Calculated properties

* wurtzite zinc sulfide [#186], +3% strain applied along the [1-100] axis: GGA-PBE electron band mass 0.17 m_e; vs observed: unstrained ZnS (P63mc): electron mass 0.28 m_e (experimental value quoted from Madelung's 1992 compilation)
* AlInSc3N5 [#160]: LDA electron band mass 0.45 m_e
* lead magnesium niobate (Pb3MgNb2O9) [#164]: revPBE electron band mass 0.34 m_e
* WO3 [Cmcm], +2.4% uniaxial strain along [001]: r²SCAN electron band mass 0.34 m_e; vs observed: unstrained WO3 (P21/c): electron mass 0.9 m_e (298 K, approximate value)
* AlScN2 [#187]: GGA-PBEsol electron band mass 0.53 m_e
* SnSiO4 [#7], (001) plane strained biaxially by +4.5%, remaining dimensions unchanged: r²SCAN electron band mass 0.60 m_e
* Zn2TiSnO6 [R3]: GGA-PBEsol electron band mass 0.42 m_e
* GaInO3 [#155]: GGA-PBEsol electron band mass 0.16 m_e
* arsenic triiodide (AsI3) [#148]: r²SCAN electron band mass 0.70 m_e
* HfPbLa2O6 [#148], at p = 3 GPa: PBEsol+SOC electron band mass 1.65 m_e
* Ga5CuS8 [#111]: GGA-PBEsol electron band mass 0.19 m_e
* Ge6SeTe5 [#8], +2% equibiaxial strain in (001): LDA (remark: doubtful: the gap is so narrow that the bands may be inverted) electron band mass 0.24 m_e
* MgCdZn2O4 [R3m]: PBE+D3(BJ) electron band mass 0.17 m_e
* cubic perovskite lanthanum aluminate, -3% strain applied along the [110] axis: r²SCAN+D3(BJ) electron band mass 0.52 m_e
* hexagonal boron nitride, +0.8% strain applied along the [11-20] axis: GFN1-xTB (tight binding) electron band mass 0.72 m_e
* InGa2Al3N6 [Cm], +2.25% shear strain between [010] and [100]: GGA-PBE electron band mass 0.21 m_e
* VNbO5 [#8], (001) plane strained biaxially by +3%, remaining dimensions unchanged: rev-vdW-DF2 (remark: doubtful) electron band mass 3.29 m_e
* K2SbNbO6 [Pm]: GGA-PBEsol (remark: doubtful: it relaxed to a cell whose proportions differ from the given one's by over 8%) electron band mass 0.25 m_e
* InGaAlSb3 [Cm]: r²SCAN electron band mass 0.05 m_e
* MoWS4, nanosheet, uniaxial strain of +1% in the sheet plane, transverse to the shortest primitive vector: GGA-PBEsol electron band mass 0.40 m_e
* WSi2O6 [C222]: r²SCAN electron band mass 1.40 m_e
* InScZnO4 [R3m], at 8 GPa: rev-vdW-DF2 electron band mass 0.28 m_e
* calcite-type cadmium carbonate: GGA-PBE electron band mass 0.56 m_e
* KNa2S3 [#38], +2.25% [100] uniaxial strain, lateral dimensions fixed: GGA-PBE electron band mass 0.53 m_e
* Si5GeN8 [#6], -1.2% strain applied along the [010] axis: GGA-PBEsol electron band mass 0.75 m_e
* GeBiSb3S7 [#156]: GGA-PBE electron band mass 0.21 m_e
* bismuth arsenate (BiAsO4) [#88], -2% equibiaxial strain in (001): GGA-PBE electron band mass 0.60 m_e
* AlInO3 [#161], (10-10) plane strained biaxially by +1%, remaining dimensions unchanged: LDA electron band mass 0.27 m_e
* Pb3ZrTi2O9 [Cmmm], at 2 GPa: GGA-PBEsol electron band mass 0.68 m_e
* Zn2SO4 [P2/c], +1.5% biaxial strain in the (001) plane: PBE+D3(BJ) electron band mass 0.39 m_e
* LiAsSe2 [#12]: r²SCAN (remark: doubtful) electron band mass 0.43 m_e
* ScInCdO4 [#160]: GGA-PBEsol electron band mass 0.24 m_e